intermetallic LaAuGa6 (space group P4/mmm, tetragonal), (100) in-plane biaxial strain of -1% by DFT (r2SCAN) => volume per atom 19.5 Å^3/atom
Cd4SiGeO8 (space group F-43m, cubic) by MACE-MPA-0 (machine-learned potential) => volume per atom 12.5 Å^3/atom
indium gallium aluminum phosphide (In2GaAlP4) (space group P3m1, trigonal), at p = 8 GPa by PBEsol+SOC => volume per atom 20.8 Å^3/atom
barium yttrium silver selenide (BaYAgSe3) (space group Cmcm, orthorhombic) by DFT (r2SCAN) => volume per atom 27.2 Å^3/atom; vs lab value: volume 26.36 Å³/atom (diffraction)
copper zinc lead selenide (Cu2ZnPbSe4) (space group I-4, tetragonal) by DFT (r2SCAN) => volume per atom 23.9 Å^3/atom
Al5As4Sb (space group Imm2, orthorhombic) by PET-OMAD-S (machine-learned potential) => volume per atom 24.0 Å^3/atom
lithium cadmium tin bromide (Li2CdSnBr6) (space group R3, rhombohedral) by optB88-vdW => volume per atom 28.0 Å^3/atom
GaSeI (space group C2/m) by r2SCAN+D3(BJ) => volume per atom 31.9 Å^3/atom
ScInAlN3 (space group P3m1), -0.75% uniaxial strain along [1-100] by DFT (PBEsol) => volume per atom 10.7 Å^3/atom
lanthanum palladium silicide (LaPdSi) (space group I41md, tetragonal), uniaxial strain ∥ [110]: +0.75% by OFR2 => volume per atom 21.9 Å^3/atom
strontium gallium oxide (Sr3Ga2O6) (space group I4/mmm, tetragonal) by DFT (LDA) => volume per atom 13.1 Å^3/atom
LaCr2Si2C (space group P4/mmm, tetragonal) by DFT (PBEsol) => volume per atom 14.1 Å^3/atom
LiHfRhSn (space group F-43m) by DFT (PBEsol) => volume per atom 16.1 Å^3/atom
Au2Br3Cl (space group Pm, monoclinic), at p = 2 GPa by rVV10 => volume per atom 26.2 Å^3/atom
intermetallic Mg2AuAg (space group Fm-3m, cubic), initialized in the I4/mmm phase by DFT (r2SCAN) => volume per atom 17.6 Å^3/atom
intermetallic NiAu2 (space group I4/mmm, tetragonal) by PET-OMat-S (machine-learned potential) => volume per atom 15.5 Å^3/atom
Ga4PAsSb2 (space group Pmm2, orthorhombic), uniaxial strain ∥ [010]: +0.75% by SevenNet-0+D3(BJ) (machine-learned potential) => volume per atom 24.8 Å^3/atom
Al4PAs2Sb (space group Pmm2, orthorhombic) by MS1 => volume per atom 24.0 Å^3/atom
intermetallic IrCu2Al (space group F-43m, cubic) by vdW-DF-C09 => volume per atom 12.7 Å^3/atom
NiAs-type NbS (space group P63/mmc), -1% uniaxial strain along [1-100] by DFT (r2SCAN) => volume per atom 15.6 Å^3/atom; vs lab value: unstrained NbS (P63/mmc): volume 15.42 Å³/atom (diffraction)
intermetallic LiZrIrNi (space group F-43m, cubic) by DFT (r2SCAN) => volume per atom 14.7 Å^3/atom
Ba2Cu2STeSe (space group Cm), -1% biaxial strain in the (001) plane by DFT (PBEsol) => volume per atom 24.7 Å^3/atom
Zn3BN3 (space group P4/mmm, tetragonal) by DFT (PBEsol) => volume per atom 10.2 Å^3/atom
Ba2MgO3 (space group P-3m1) by hybrid DFT (HSE06) => volume per atom 16.8 Å^3/atom